First-principles data

We ran r²SCAN+rVV10 on PbV2O6 in P-3 and found that its heat of formation is -2.34 eV/atom. When PbV2O6 (Pnma) is measured, the formation enthalpy is -1842 kJ/mol, or -2.121 eV/atom (room-temperature solution calorimetry).
When KBi in P4/mmm is calculated with vdW-DF-cx, the heat of formation is -0.36 eV/atom.
When Na2TiO3 in P2_1/c (gap: G0W0) is calculated with G0W0 from r²SCAN, the calculated minimum direct G0W0 band gap without excitonic effects is 6.43 eV.
When KH4ClF4 in C2 (gap: G0W0, wavelength: 157, thickness: 500) is calculated with r²SCAN+rVV10 with independent particles and G0W0's gap, at long wavelengths, the static refractive index in the independent-particle approximation is 1.39 and the static birefringence Δn (IPA) is 0.074.
We ran r2SCAN on Ca(ClO2)2 in C2/m and found that its r2SCAN electronic dielectric constant is 3.09.
We ran PBEsol on Lu4Os in I4/mmm and found that its magnetic moment per atom is 0.00 μ_B/atom.
We ran r²SCAN with the coupling to phonons on La2Pt in Pnma and found that its r2SCAN Sommerfeld coefficient is 13.38 mJ/(mol K²).
When YB2C2 in P4/mbm is calculated with linear response in r²SCAN, the λ_ep is 0.50. In the lab, it shows an electron–phonon coupling constant of 0.4 (polycrystal, by McMillan's formula, McMillan formula with Tc = 1.0 K).
When Li2PdP2 in I4_1/amd is calculated with PBEsol, the mass density is 4.40 g cm⁻³ and the density of states at the Fermi energy is 0.20 per eV per atom.
When TlCuS in P4/nmm is calculated with r²SCAN+rVV10, the electron effective mass is 0.33 m_0.
When AuInCl4 in C2/c is calculated with r²SCAN+rVV10, the V/N is 26.8 Å3/atom.
We ran HSE06 on NbO2Br in Ama2 and found that its calculated direct gap E_g^dir is 2.76 eV.
When K2Au3 in Immm is calculated with r²SCAN+rVV10, the maximum directional plasma frequency ω_p,max is 5.13 eV and the plasma frequency spread Δω_p (max − min) is 2.63 eV.
When RbCrSCl in P4/nmm is calculated with r²SCAN+rVV10 (remark: the magnetic order is undecided), the magnetic moment per atom is 0.00 μ_B/atom.
When Sr2BiAlO6 in R-3 is calculated with the Wannier-Mott model (on r²SCAN's masses and permittivity), the a_exc (Wannier-Mott) is 5.6 Å and the E_b (Wannier-Mott) is 0.275 eV.
We ran r2SCAN on Li3AgCr2O8 in P-1 and found that its mass density is 3.59 g cm⁻³, its E_compound − E_competing phases is 36 meV atom⁻¹ and its crystal binding energy relative to isolated atoms is 4.53 eV/atom.
When TlGeH in P-3m1 is calculated with r²SCAN+rVV10, for the best-conducting or the mean polarisation, the E_pl of the lowest plasmon mode (best-conducting or average polarization) is 11.19 eV.
We ran r2SCAN on ScRu2Sn in Fm-3m and found that its magnetic moment per atom is 0.00 μ_B/atom.
We ran PBEsol on CoGe2 in Fm-3m and found that its ρ_ph(300 K) along the most conductive axis is 17.97 μΩ-cm, its ρ_max/ρ_min over crystal directions is 1.00 and its square-wire resistivity ρ (w = 8 nm, T = 300 K) is 28.8 μΩ-cm.
When MgCo4BeSi2 in P4/mmm is calculated with r2SCAN, the V/N is 10.4 Å3/atom.
When CaLu2Pd3 in P4/mmm is calculated with r2SCAN, the magnetic moment per atom is 0.00 μ_B/atom.
When Cs9Au2 in R-3 is calculated with r2SCAN, the heat of formation is -0.08 eV/atom.
We ran HSE06 on KSnSb in P6_3mc and found that its calculated band gap is 0.72 eV. As measured, it has an optical gap of 0.54 eV (from a Tauc plot for an indirect gap, at an unstated temperature, by diffuse reflectance).
When LiPd in P-6m2 is calculated with r2SCAN, the mass density is 6.86 g cm⁻³, the E_compound − E_competing phases is -47 meV atom⁻¹, the crystal binding energy relative to isolated atoms is 3.25 eV/atom and the density of states at the Fermi energy is 0.27 per eV per atom.